Calculated properties

| crystal | space group | theory | average volume per atom [Å³ per atom] | expt. |
|---|---|---|---|---|
| orthorhombic CsCaBi | Cmcm, orthorhombic | r2SCAN+rVV10 | 43.3 | - |
| monoclinic Ba$_{12}$Cr$_{10}$B$_2$O$_{31}$ | C2, monoclinic | r2SCAN+U | 14.3 | - |
| orthorhombic K$_3$SbS$_4$ | Cmc2$_1$, orthorhombic | DFT-r2SCAN | 29.4 | volume 29.12 Å³/atom (diffraction) |
| rhombohedral As$_4$O$_3$S$_3$ | R$\bar{3}$, rhombohedral | r2SCAN+D4 | 22.3 | - |
| Cu5O2Cl6 | P-1 | r2SCAN+rVV10 | 18.6 | - |
| NiIrO4 | I41md | r2SCAN+U | 10.1 | - |
| trigonal CaCu$_2$S$_2$ | P$\bar{3}$m1, trigonal | DFT-r2SCAN | 17.1 | - |
| K3P | Fm-3m | r2SCAN+rVV10 | 30.0 | - |
| trigonal PoTe$_2$ | P$\bar{3}$m1, trigonal | r2SCAN+rVV10 | 35.4 | - |
| monoclinic AgCdI$_3$ | Cc, monoclinic | DFT (LDA) | 34.8 | - |
| orthorhombic CaPtCd$_2$ | Cmcm, orthorhombic | DFT-r2SCAN | 22.2 | - |
| orthorhombic LiCrGeO$_4$ | Imma, orthorhombic | r2SCAN+U | 9.9 | - |